Computed values

CdSiN2 [I-42d], at 20 GPa | BEEF-vdW | atomic volume: 11.0 Å³/atom
Mg2SiO4 [P-3m1] | r2SCAN-L | ΔH<sub>f</sub>: -2.91 eV per atom; vs observed: Mg2SiO4 (Pnma): formation enthalpy -2174 kJ/mol (298 K)
α-cristobalite SiO<sub>2</sub> [P4<sub>1</sub>2<sub>1</sub>2], +1% equibiaxial strain in (001) | r2SCAN | atomic volume: 14.7 Å³/atom; vs observed: unstrained SiO2 (P41212): volume 14.40 Å³/atom (338 K, diffraction)
Sn<sub>2</sub>PtS<sub>5</sub>Se [P3m1] | MACE-MPA-0+D3(BJ) (machine-learned potential) (remark: without LO-TO splitting) | top zone-centre optical mode: 347 1/cm
YZrSn4 [F-43m] | r2SCAN (remark: without LO-TO splitting) | top zone-centre optical mode: 204 1/cm
PdCs<sub>2</sub>Cl<sub>4</sub> [P4/mmm] | AM05 (remark: doubtful) | direction-averaged hole mass m<sub>h</sub> (harmonic mean): 4.591 m₀
CuTiB [P-3m1], at the lattice parameters of TiAuB | PBEsol | N(E) within ~0.2 eV of E<sub>F</sub>: 0.578 states/eV per atom | ħω_p (directional average): 2.269 eV | basal-plane Drude plasma energy ħω_p: 2.347 eV | c-axis unscreened plasma energy: 2.103 eV | direction-averaged resistivity scaling figure of merit (ρ<sub>0λ</sub>): 21.11 10⁻¹⁶ Ω m² | product of resistivity and electron mean free path in the ab plane: 19.32 10⁻¹⁶ Ω m²
Sr2AgCuO4 [C2/m] | HSE12 | calculated smallest direct gap: 1.981 eV
K4OBrI [I4mm] | DD-r2SCANH | calculated smallest direct gap: 3.993 eV
Hf2WAu [P4/mmm] | PET-OMat-S (machine-learned potential) | lowest optical phonon frequency at Γ (imaginary shown as negative): 86.75 1/cm
BiOsBa<sub>2</sub>O<sub>6</sub> [R-3], +0.75% strain applied along the [1-100] axis | PBEsol (remark: not the ground state) | lowest optical phonon frequency at Γ (imaginary shown as negative): 62.14 1/cm
TiAl3-type Pd3In [I4/mmm] | r2SCAN | lowest optical phonon frequency at Γ (imaginary shown as negative): 131.5 1/cm
monoclinic HfO<sub>2</sub>, +2% strain applied along the [001] axis | r2SCAN | atomic volume: 11.5 Å³/atom; vs observed: unstrained HfO2 (P21/c): volume 11.53 Å³/atom (diffraction)
NiAuBaAs<sub>2</sub> [I-4m2] | v2-sregTM | N(E) within ~0.2 eV of E<sub>F</sub>: 0.678 states/eV per atom
InGa3Al2P6 [P3m1] | r2SCAN (remark: without LO-TO splitting) | top zone-centre optical mode: 462 1/cm
RuSn<sub>4</sub>P<sub>4</sub> [P1] | LAK (remark: doubtful: it includes the strain energy of another functional's geometry) | ΔH<sub>f</sub>: -0.10 eV per atom
ZnNbTi [Imm2], at the lattice parameters of TiNbAl | LDA | N(E) within ~0.2 eV of E<sub>F</sub>: 0.759 states/eV per atom | average band velocity magnitude at E<sub>F</sub>: 3.343 10⁵ m/s
WAs2 [C2/m], -0.5% biaxial strain in the (001) plane | r2SCAN | largest As–ligand distance in the first coordination shell: 2.951 Å | lattice strain perpendicular to the (001) planes: 0.321 %
CrB3 [R-3m], on the lattice of ReB3 | PBEsol (remark: doubtful: the average over energy may be far from the value at the Fermi level itself, and can even change the other way) | N(E) within ~0.2 eV of E<sub>F</sub>: 0.390 states/eV per atom
YB [Cmcm] | HSE06 (remark: without LO-TO splitting) | top zone-centre optical mode: 931 1/cm
AlScNAs [R3m] | r2SCAN (remark: without LO-TO splitting) | top zone-centre optical mode: 690 1/cm
Rb2AuCuSe2 [C2/m], -2% uniaxial strain along [001] | HISS | calculated energy gap: 2.55 eV
AlNaS<sub>2</sub> [R-3m] | r2SCAN | atomic volume: 17.8 Å³/atom
LiK2BiCl6 [R3] | PBEsol | lowest optical phonon frequency at Γ (imaginary shown as negative): 32.59 1/cm